{"formula": "GdPdAs", "sg": "R3m", "xc": "r2SCAN meta-GGA", "formation energy [eV/atom]": -1.21}
{"formula": "Cs2RbCaF5", "sg": "Pmm2", "xc": "PET-MAD, harmonic, on a structure that the potential relaxed and DFT didn't", "lowest optical phonon at Γ (negative if imaginary) by a learned potential [cm⁻¹]": 45, "highest phonon at Γ without the LO shift by a learned potential [cm⁻¹]": 419, "lowest phonon among the waves that double the cell (negative if imaginary) by a learned potential [cm⁻¹]": -8, "top of the phonon spectrum by a learned potential [cm⁻¹]": 470}
{"formula": "BaRuP", "sg": "P4/nmm", "xc": "r2SCAN+rVV10", "net magnetic moment [μB/atom]": 0.00}
{"formula": "Li3Pd", "sg": "Fm-3m", "xc": "r2SCAN meta-GGA", "density [g/cm³]": 3.65, "energy above competing phases [meV/atom]": 4, "cohesive energy [eV/atom]": 2.47, "states at Fermi level [per eV per atom]": 0.25}
{"formula": "ReNF4", "sg": "P1", "xc": "r2SCAN+rVV10", "formation energy [eV/atom]": -1.77}
{"formula": "PbHf2O5", "sg": "C2/m", "xc": "HSE06 hybrid DFT", "calculated band gap [eV]": 3.57}
{"formula": "SrMnHf2O6", "sg": "Pmc2_1", "xc": "r2SCAN meta-GGA", "net magnetic moment [μB/atom]": 0.00}
{"formula": "titanium oxyfluoride", "sg": "P-6m2", "xc": "r2SCAN+U", "calculated band gap [eV]": 3.39, "measured": "TiOF2 (cubic, Pm-3m): band gap 2.97 eV (powder, UV-Vis diffuse reflectance)"}
{"formula": "Li5SiN3", "sg": "C2/m", "xc": "DFT (PBE)", "formation energy [eV/atom]": -0.77}
{"formula": "K2NiMnTe3", "sg": "Cm", "xc": "r2SCAN meta-GGA", "volume [Å³/atom]": 31.8}
{"formula": "LaF3", "sg": "P-3c1", "xc": "r2SCAN meta-GGA", "volume [Å³/atom]": 13.7, "measured": "volume 13.74 Å³/atom (diffraction)"}
{"formula": "UO2Cl", "sg": "C2/m", "xc": "r2SCAN+rVV10", "largest atomic moment [μB]": 0.87, "magnetisation [T]": 0.00, "lead of parallel spins over the best other order [meV per magnetic atom]": -13}
{"formula": "barium carbonate", "sg": "P2_1/m", "xc": "DFT (PBE)", "density [g/cm³]": 3.97, "energy above competing phases [meV/atom]": 43, "cohesive energy [eV/atom]": 6.07, "measured": "BaCO3 (Pnma): density 4.3 g/cm³ (synthetic)"}
{"formula": "ErZnF5", "sg": "Immm", "xc": "HSE06 hybrid DFT", "remark": "4f levels left out", "calculated least direct gap [eV]": 7.04}
{"formula": "wurtzite MgSe", "sg": "P63mc", "xc": "the RPA on the volume (on PBEsol's orbitals)", "volume by the RPA [Å³ per atom]": 26.14}
{"formula": "ThFe8Al4", "sg": "I4/mmm", "xc": "r2SCAN meta-GGA", "largest atomic moment [μB]": 2.75, "magnetisation [T]": 1.20, "size of the spin polarisation at Fermi level [%]": 8, "lead of parallel spins over the best other order [meV per magnetic atom]": 189}
{"formula": "LaEuMg", "sg": "Fmmm", "xc": "DFT (PBE)", "largest atomic moment [μB]": 7.04, "magnetisation [T]": 0.00, "size of the spin polarisation at Fermi level [%]": 0.0, "lead of parallel spins over the best other order [meV per magnetic atom]": -27}
{"formula": "ErPt2Au", "sg": "P4/mmm", "xc": "r2SCAN meta-GGA", "remark": "4f moments left out", "net magnetic moment [μB/atom]": 0.00}
{"formula": "(SeOCl2)(BrCl)2", "sg": "P1", "xc": "optB86b-vdW", "density [g/cm³]": 2.83, "energy above competing phases [meV/atom]": 61}
{"formula": "ThN2", "sg": "I4/mmm", "xc": "r2SCAN meta-GGA", "volume [Å³/atom]": 13.2}
{"formula": "TlFe2S3", "sg": "P2_1/m", "xc": "r2SCAN meta-GGA", "net magnetic moment [μB/atom]": 0.00}
{"formula": "Cs2MnI4", "sg": "I-42m", "xc": "r2SCAN+rVV10", "volume [Å³/atom]": 46.1}
{"formula": "K2Ca2Fe4O9", "sg": "P4/mmm", "xc": "r2SCAN meta-GGA", "net magnetic moment [μB/atom]": 0.00}
{"formula": "Ag2InGaS4", "sg": "I-4", "xc": "HSE06 hybrid DFT", "net magnetic moment [μB/atom]": 0.00}
{"formula": "YbGa2", "sg": "Imma", "xc": "r2SCAN meta-GGA", "density [g/cm³]": 8.64, "energy above competing phases [meV/atom]": 33, "cohesive energy [eV/atom]": 3.20, "states at Fermi level [per eV per atom]": 0.51}
{"formula": "TlYI4", "sg": "P2_1/c", "xc": "r2SCAN meta-GGA", "formation energy [eV/atom]": -1.34}
{"formula": "Li3AgB2", "sg": "P3m1", "xc": "r2SCAN meta-GGA", "volume [Å³/atom]": 13.3}
{"formula": "TiNi5", "sg": "P6/mmm", "xc": "DFT (PBE)", "largest atomic moment [μB]": 0.28, "magnetisation [T]": 0.17, "size of the spin polarisation at Fermi level [%]": 25, "lead of parallel spins over the best other order [meV per magnetic atom]": 2.8}
{"formula": "RbFeIO6", "sg": "C2", "xc": "r2SCAN+U", "calculated band gap [eV]": 0.46}
{"formula": "LiSnF3", "sg": "Cmc21", "xc": "HSE06+D3", "volume [Å³/atom]": 13.2}
{"formula": "Ti2O3F2", "sg": "Cmmm", "case": "compare: mixture", "xc": "RPBE against the same mixture", "energy in RPBE above the mixture of its competing phases [meV per atom]": 4}
{"formula": "rhodium ditelluride", "sg": "Pa-3", "xc": "r2SCAN+rVV10", "density [g/cm³]": 8.78, "energy above competing phases [meV/atom]": 24, "cohesive energy [eV/atom]": 4.07, "states at Fermi level [per eV per atom]": 0.65, "measured": "density 8.84 g/cm³ (pyrite, polycrystal)"}